First-principles data

| Compound | Symmetry | System | lab value | Method | Remark | Result |
|---|---|---|---|---|---|---|
| NiAgCu4(11-20) surface | P-3m1, trigonal | film 7.8 angstroms in thickness | - | r²SCAN | doubtful: two programs disagree under PBEsol | largest local spin magnetic moment μ_spin 0.617 μB |
| cubic V4GaSe8(001) surface | - | film 5.0 angstroms in thickness | - | r²SCAN | doubtful | largest local spin magnetic moment μ_spin 1.772 μB |
| MgCd2ZnSe4 | P-42m, tetragonal | point defect V_Zn⁰, cell size N_atoms = 32 | - | DFT-LDA | - | largest local spin magnetic moment μ_spin 0.000 μB |
| V5Te4 | I4/m, tetragonal | - | - | HSE | doubtful | largest local spin magnetic moment μ_spin 2.544 μB |
| VH4O2I2 | C2/m, monoclinic | - | - | MS-B86bl | - | largest local spin magnetic moment μ_spin 2.684 μB |
| InMnVF6(11-20) surface | P312, trigonal | film 5.5 angstroms in thickness | - | HSE | - | largest local spin magnetic moment μ_spin 4.333 μB |
| scheelite SrWO4 | I41/a, tetragonal | point defect Lu_Sr, 10% Lu substitution | - | r²SCAN+rVV10 | doubtful: differences from other cells or methods may come from unequal k-meshes, smearings or other settings | largest local spin magnetic moment μ_spin 0.086 μB |
| Cu2O | Pn-3m, cubic | point defect Sb_Cu, sublattice concentration 1/16 | - | r²SCAN | - | largest local spin magnetic moment μ_spin 0.225 μB |
| Sr2UCuAgS5 | Cm, monoclinic | - | - | optPBE-vdW | - | largest local spin magnetic moment μ_spin 1.999 μB |
| LiCuRuBr6 | R3, rhombohedral | - | - | PBEsol+SOC | - | largest local spin magnetic moment μ_spin 0.930 μB; maximum on-site orbital magnetic moment (absolute value) 0.134 μB |
| RbAg2FeV2O8 | P-3, trigonal | - | ordered moment 3.3 μB (for Fe, 1.5 K, neutron powder diffraction) | vdW-DF2 | not the ground state | largest local spin magnetic moment μ_spin 3.900 μB |
| CaCoPdGe2(100) surface | I-4m2, tetragonal | film 6.1 angstroms in thickness | - | GGA-PBEsol | doubtful | largest local spin magnetic moment μ_spin 0.254 μB |
| MnZnGa4O8 | F-43m, cubic | - | - | BEEF-vdW | - | largest local spin magnetic moment μ_spin 4.426 μB; ΔE_mix vs. Fd-3m ZnGa2O4 and Fd-3m MnGa2O4 0.452 meV atom⁻¹ |
| ErMn2Si2 | I4/mmm, tetragonal | - | ordered moment 8.9 μB (for Er, 1.8 K, neutron powder diffraction) | r²SCAN | - | largest local spin magnetic moment μ_spin 2.613 μB |
| Cs4RhO4(100) surface | I4/m, tetragonal | film 12.9 angstroms in thickness | - | r²SCAN | not the ground state | largest local spin magnetic moment μ_spin 1.474 μB |
| Rb4IrO4 | C2/m, monoclinic | - | - | r²SCAN | - | largest local spin magnetic moment μ_spin 1.361 μB |
| Zn3NiO4 | Cmmm, orthorhombic | - | - | r²SCANh | not the ground state | largest local spin magnetic moment μ_spin 1.717 μB |
| AgCrP2S6 | P2/c, monoclinic | - | - | rVV10 | not the ground state | largest local spin magnetic moment μ_spin 2.759 μB |
| MgBi2Te4 | - | point defect Zr_Bi in a sheet, sublattice concentration 1/8 | - | r²SCAN+rVV10 | - | largest local spin magnetic moment μ_spin 0.415 μB |
| YGaAl6N8 | P-42m, tetragonal | point defect V_N⁰ (next to 3 Al and 1 Y), cell size N_atoms = 32 | - | r²SCAN+D3(BJ) | - | largest local spin magnetic moment μ_spin 0.073 μB |
| Ba2ScFeO6 | Fm-3m, cubic | - | - | GGA-PBEsol | not the ground state | largest local spin magnetic moment μ_spin 2.180 μB |
| FeBi2HfO6(010) surface | P21/c, monoclinic | film 9.0 angstroms in thickness | - | r²SCAN | - | largest local spin magnetic moment μ_spin 3.501 μB |
| KNaLaNbO5 | P4/nmm | Ru substituting for Nb, 1 in 4 | - | HSE | doubtful: differences from other cells or methods may come from unequal k-meshes, smearings or other settings | largest local spin magnetic moment μ_spin 1.633 μB |
| FrCrSe2 | - | (11-20) slab, thickness: approx. 8 Å, indexing: ordered cell | - | HISS | - | largest local spin magnetic moment μ_spin 3.288 μB |